Simulation summary

Within PBE, a Ti3TaNi2Al6(100) slab in P2/m (13.5 Å film) is found to have an electron work function of 4.7 eV.

A 2D slab of Hg2PBr in R3m (2 layers) was studied in LDA (remark: doubtful), where its electron work function equals 5.4 eV.

a MoSn2(0001) slab in P6_222 (9.8 Å film) was studied in PBE, where its electron work function equals 4.3 eV.

a NiO(001) slab in Fm-3m (6.3 Å film) was studied in vdW-DF-cx (remark: not the ground state; doubtful), where its electron work function equals 4.4 eV. In experiments on NiO (Fm-3m), the work function is 6.3 eV (photoemission spectroscopy).

a Zr2Ti2NbN5(100) slab in C2/m (8.9 Å film) was studied in PBEsol, where its electron work function equals 3.7 eV.

Within PBE, a TiMg(110) slab in Pm-3m (11.8 Å film) is found to have an electron work function of 3.5 eV.

an AuCd(11-20) slab in P-6m2 (9.1 Å film) was studied in PBEsol, where its electron work function equals 4.3 eV.

a β-NiAl(110) slab (8.2 Å film) was studied in r2SCAN, where its electron work function equals 4.8 eV. In the lab, it shows a work function of 4.8 eV (single crystal, (110) face).

The (100) surface of Co2Al3 in C2/m (7.4 Å film) was studied in PBEsol (remark: doubtful: the cells may differ in a second way, such as a distortion that only some of them made, so their differences needn't come from the stated change), where its electron work function equals 3.8 eV.

Within PW91, the (001) surface of β-MoB in Cmcm (7.7 Å film) is found to have an electron work function of 4.1 eV.

Within PBE+rVV10L, a sheet of HfSTe in P3m1 (4 layers) (remark: doubtful) is found to have an electron work function of 4.7 eV.

A (10-10) thin film of BaMg2 (about 11 Å thick) was studied in LDA, where its electron work function equals 2.7 eV.

A 2D slab of WReSe4 in Cm (2 layers) was studied in r2SCAN, where its electron work function equals 4.2 eV.

a LaIrP(110) slab in I4_1md (8.7 Å film) was studied in r2SCAN, where its electron work function equals 3.4 eV.

an ordered HfTa0.5Nb0.5C2(010) slab in C2/m (8.1 Å film) was studied in r2SCAN, where its electron work function equals 3.6 eV.

Within PBE, the point defect Sc_Zr (site 1 of 2) in a sheet of HfZr2TaS8 (1 in 4) is found to have an electron work function of 5.4 eV.